Calculated properties

According to vdW-DF-C09, a 2D slab of ordered In0.5Ga0.5Se (remark: doubtful) has an ionization energy of 6.13 eV.
According to PBEsol+D3(BJ), a (100)-oriented surface of ordered In0.2Ga0.2Al0.6As (space group Imm2, No. 44) (8.1 Å film) has an ionization energy of 5.03 eV.
According to r2SCAN, a sheet of GeBi2Te4 (space group R-3m) (2 layers) has an ionization energy of 5.07 eV.
At the LDA level, a (110)-oriented surface of CuBS2 (space group I-42d, No. 122) (5.3 Å film) shows an ionization energy of 5.77 eV.
According to PBE, the (11-20) surface of In2BAs3 (space group P3m1) (4.1 Å film) has an ionization energy of 5.25 eV.
According to PBE0@PBE, a sheet of WSSe (space group P-3m1) (3 layers) (remark: doubtful) has an ionization energy of 5.03 eV.
According to rSCAN, a (11-20)-oriented surface of alpha-LiAlO2 (5.6 Å film) has an ionization energy of 6.29 eV.
At the PBE level, a (110)-oriented surface of ordered PbS0.25Se0.75 (space group P4/mmm, No. 123) (12.1 Å film) (remark: doubtful: the k-points may have missed a band edge, or a crossing of bands) shows an ionization energy of 4.41 eV.
At the PBE+D3(BJ) level, a (001)-oriented surface of B1 RbF (5.7 Å film) shows an ionization energy of 5.62 eV.
At the LDA level, the (110) surface of zinc-blende ZnSe (space group F-43m) (10.1 Å film) shows an ionization energy of 5.91 eV. Experiment gives the (110) surface of ZnSe (F-43m) an ionisation energy of 6.82 eV ((110) face).
According to rSCAN, a (11-20)-oriented surface of SnGe2SeTe2 (space group P3m1, No. 156) (4.2 Å film) has an ionization energy of 4.78 eV.
According to PBEsol, a (11-20)-oriented surface of ordered In0.5Ga0.5N (space group P3m1, No. 156) (10.1 Å film) has an ionization energy of 5.44 eV.